Crystal & Symmetry & System & Method & Remark & Result & measured \\
\hline
OsAsP & P21212 & 2 + 2 superlattice & DFT (PBEsol) & - & formation energy -0.38 eV per atom & - \\
TiPtGe2 & Pmn21 & - & LAK & - & formation energy -0.44 eV per atom & - \\
In₂S₃ & - & isolated sheet, parallel-stacked bilayer with S directly above non-interfacial S & PBE+D3(BJ) & - & ionization energy 6.69 eV & - \\
ZrWN₂ & P6̄m2 & (2+2) SL & DFT (PBEsol) & - & density of states within about 0.4 eV of the Fermi level 0.354 states/eV per atom & - \\
Bi₂S₃ & - & isolated sheet, parallel-stacked bilayer with S directly above non-interfacial S & rev-vdW-DF2 & - & binding energy of the two layers 0.290 J/m² & - \\
Al4SbAs3 & P3m1 & - & GFN1-xTB (tight binding) & - & volume 22.5 Å³ per atom & - \\
B₄AsPSb₂ & R3m & (2+2) SL & revPBE & - & hole mass (harmonic mean over directions) 0.242 m_e & - \\
AlInGa₂As₄ & P4̄m2 & (1+1) SL & MACE-MPA-0 (machine-learned potential) & - & volume 25.0 Å³ per atom & - \\
ZrS₂ & - & isolated sheet, 2L, θ = 180°, S atop S & HSEsol & - & theoretical band gap 1.69 eV & - \\
BaAgBi & P6₃/mmc & - & DFT (PBEsol) & - & volume 32.0 Å³ per atom & volume = 32.39 Å³/atom (diffraction) \\
A15 Ta₃Sb & - & - & PET-OMat-S (machine-learned potential) & - & formation energy -0.09 eV per atom & - \\
cubic AlP & - & - & DFT (PBE) & - & bulk modulus 83 GPa & bulk modulus = 95 GPa \\
Cd₂Hg₂S₃Se & Amm2 & (1+1) SL & r2SCAN meta-GGA & - & hole mass (harmonic mean over directions) 0.126 m_e & - \\
ScIn₂GaN₄ & R3̄m & - & r2SCAN+D3(BJ)-ATM & doubtful: it includes the strain energy of another functional's geometry & formation energy -0.56 eV per atom & - \\
BaSrZn₂N₂F₂ & P2₁/m & (2+2) SL & DFT (PBE) & - & density 5.585 g/cm³; mean distance to the nearest neighbour 2.297 Å; lattice constant a 7.574 Å; lattice constant b 3.780 Å; lattice constant c 8.762 Å; β of the conventional cell 91.25 ° & - \\
TaWN₂ & P3m1 & - & DFT-LDA & - & formation energy -0.70 eV per atom & - \\
BiSbSTe₂ & - & isolated sheet, bilayer, 180° twist, Te on top of Sb & optB88-vdW & - & ionization energy 5.15 eV & - \\
Co₂Pd₂Si₃Ge & Pm & - & DFT (PBEsol) & - & theoretical band gap 0.00 eV & - \\
MoSeTe & - & isolated sheet, 2L, parallel, top-layer Se over bottom-layer Te & PBE+D3(BJ) & - & lattice constant a 3.389 Å; mean distance to the nearest neighbour 2.599 Å; height between the outermost atoms 10.79 Å; spacing of the two layers' centres 7.290 Å & - \\
WSeTe & - & isolated sheet, bilayer, 180° twist, Te on top of Se & optB86b-vdW & doubtful & ionization energy 5.46 eV & - \\
CrNF & Cmmm & - & MS2 & - & density of states within about 0.4 eV of the Fermi level 0.208 states/eV per atom; spin polarisation near the Fermi level 90.43 %; largest spin moment on one atom 2.452 μB & - \\
CsSnClIBr & Pmmm & (1+1) SL & DFT (PBE) & - & hole mass (harmonic mean over directions) 0.359 m_e & - \\
Al₂AsP & Pmmn & (4+4) SL & DFT (PBE) & - & density 3.800 g/cm³; mean distance to the nearest neighbour 2.545 Å; lattice constant a 3.638 Å; lattice constant b 5.189 Å; lattice constant c 14.80 Å; mean distance from P to its 6 nearest neighbours 2.546 Å & - \\
Au & Fm-3m & - & DFT (PBEsol) & - & volume 17.0 Å³ per atom & volume = 16.88 Å³/atom (293 K, diffraction) \\
InBPSb & P3m1 & - & PET-MAD-S 1.6 (machine-learned potential) & - & shear modulus (Hill average) 41.90 GPa; Young's modulus (Hill average) 106.5 GPa; elastic constant C11 140.6 GPa; elastic constant C12 45.91 GPa; elastic constant C13 32.41 GPa; elastic constant C33 195.6 GPa & - \\
InBN₂ & P3m1 & - & DFT (PBEsol) & - & hole mass (harmonic mean over directions) 0.376 m_e & - \\
Li₄In₂SbAs & Pmma & (2+2) SL & PET-OMAD-S (machine-learned potential) & - & formation energy -0.36 eV per atom & - \\
Cd₂ZnHgS₂Se₂ & P3m1 & (3+3) SL & PET-OMAD-S (machine-learned potential) & - & bulk modulus 58 GPa & - \\
MoWSi₄ & Pmmn & (2+2) SL & DFT (PBEsol) & - & volume 13.4 Å³ per atom & - \\
SiGeO₄ & F4̄3m & - & DFT-LDA & - & formation energy -2.21 eV per atom & - \\
CsLuSeS & P2/m & (1+1) SL & BLYP & doubtful & electron effective mass 0.49 electron masses & - \\
Hg4Se2TeS & P3m1 & 1 + 1 superlattice & MACE-MPA-0 (machine-learned potential) & - & volume 31.5 Å³ per atom & - \\